DFT results

Sr₂CuO₂Br₂ [I4/mmm, No. 139], +1.2% equibiaxial strain in (100); PBE+D3(BJ); volume: 20 Å³ per atom [measured: unstrained Sr2CuO2Br2 (I4/mmm): volume 19.50 Å³/atom (diffraction)]
ReMoO₆ [Imma, No. 74], under 4.5 GPa pressure; DFT (PBEsol); volume: 13 Å³ per atom
cubic KNbO₃; DFT-LDA; volume: 12 Å³ per atom [measured: KNbO3 (P4mm): volume 12.98 Å³/atom (diffraction)]
hexagonal delafossite CuScO₂; DFT (PBEsol); volume: 13 Å³ per atom [measured: volume 12.79 Å³/atom (250 K, diffraction)]
Al₃B₅As₈ [Pm, No. 6]; r2SCAN meta-GGA; volume: 17 Å³ per atom
Al2PAs [Pmn21], +1.6% biaxial strain in the (001) plane; GFN1-xTB (tight binding); volume: 22 Å³ per atom
Zn₄SSe₂Te [P3m1, No. 156]; r2SCAN meta-GGA; volume: 23 Å³ per atom
YAlO₃ [Imma, No. 74], -1.5% [100] uniaxial strain; DFT (PBEsol); volume: 10 Å³ per atom [measured: unstrained YAlO3 (P63/mmc): volume 12.34 Å³/atom (diffraction)]
W2GeSi3 [Aem2]; DFT (PBEsol); volume: 14 Å³ per atom
FePt [Pm3̄m, No. 221]; DFT (PBEsol) (remark: not the ground state); volume: 14 Å³ per atom [measured: FePt (P4/mmm): volume 13.70 Å³/atom (diffraction)]
GeSi₂O₆ [C222, No. 21], +0.8% [001] uniaxial strain; DFT (PBEsol); volume: 15 Å³ per atom
β-NiAl; r2SCAN meta-GGA; volume: 12 Å³ per atom [measured: volume 11.96 Å³/atom (diffraction)]
ScLuO₃ [P3m1, No. 156], -2% [11̄00] uniaxial strain; PET-OMat-S (machine-learned potential); volume: 12 Å³ per atom
NbTi₃Si₂Ge₂ [Pmm2, No. 25], +1.6% equibiaxial strain in (001); DFT (PBEsol); volume: 16 Å³ per atom
InGaSe3 [P63/mmc]; PBE+D3; volume: 25 Å³ per atom
ordered Na₀.₅K₀.₅Cl [P4/mmm, No. 123]; WC; volume: 27 Å³ per atom
ordered Ge₀.₂₅Si₀.₇₅O₂ [P3, No. 143], -1% equibiaxial strain in (0001); rigid-ion Morse (force field); volume: 17 Å³ per atom
InGa2N2As [Cm]; PET-MAD-S 1.6 (machine-learned potential); volume: 16 Å³ per atom
KNb₄O₅F [P4/mmm, No. 123]; r2SCAN meta-GGA; volume: 13 Å³ per atom [measured: volume 13.15 Å³/atom (diffraction)]
HfTi₂VO₈ [P2, No. 3], -1% [010] uniaxial strain; PET-OMat-S (machine-learned potential); volume: 12 Å³ per atom
LaAgO₂ [R3̄m, No. 166]; PET-OMAD-S (machine-learned potential); volume: 19 Å³ per atom
A15 Nb₃Pb; r2SCAN meta-GGA; volume: 19 Å³ per atom [measured: volume 18.30 Å³/atom (diffraction)]
Ir [P6₃/mmc, No. 194]; DFT (PBE); volume: 15 Å³ per atom [measured: Ir (Fm-3m): volume 14.15 Å³/atom (diffraction)]
Zr₃CN₂ [Immm, No. 71], -2% [001] uniaxial strain; DFT (PBEsol); volume: 12 Å³ per atom
NbRuCoAl [P4mm], -1% uniaxial strain along [001]; DFT (PBE); volume: 14 Å³ per atom
TaCd₃ [Pm3̄m, No. 221], +0.5% equibiaxial strain in (001); DFT (PBE); volume: 20 Å³ per atom
BaCaZr2O6 [Cmcm]; r2SCAN meta-GGA; volume: 14 Å³ per atom
HFeO₂ [Cmcm, No. 63], initial space group C2/m; DFT (PBEsol); volume: 8 Å³ per atom [measured: volume 9.26 Å³/atom (diffraction)]
Pt5Rh3 [I4/mmm]; DFT-LDA; volume: 14 Å³ per atom
CuNi₃ [Pm3̄m, No. 221], under 4 GPa pressure; MACE-MPA-0 (machine-learned potential); volume: 11 Å³ per atom
TaW₃ [Ama2, No. 40]; optB88-vdW; volume: 17 Å³ per atom
PdNiPb [P4/nmm, No. 129]; SevenNet-0 (machine-learned potential); volume: 18 Å³ per atom